Simulation summary

Calculations on ordered PbS0.2Se0.8 (space group C2/m) with GAM yield a cell volume per atom of 31.7 Å³/atom.
With MACE-MPA-0+D3(BJ) (machine-learned potential), we obtain for MgS (space group P4/nmm) (remark: doubtful: it relaxed to a cell whose proportions differ from the given one's by over 8%) a cell volume per atom of 18.6 Å³/atom. Measurements on MgS (Fm-3m) find a volume of 17.61 Å³/atom (diffraction).
Calculations on cubic BaFeO3 (space group Pm-3m) with PET-OMat-S (machine-learned potential) yield a cell volume per atom of 13.1 Å³/atom. Experimentally, BaFeO3 (R3m) has a volume of 13.08 Å³/atom (293 K, diffraction).
Calculations on C15 LaRu2 (space group Fd-3m) with DFT-r2SCAN yield a cell volume per atom of 18.8 Å³/atom. As measured, LaRu2 (Fd-3m) has a volume of 19.05 Å³/atom (diffraction).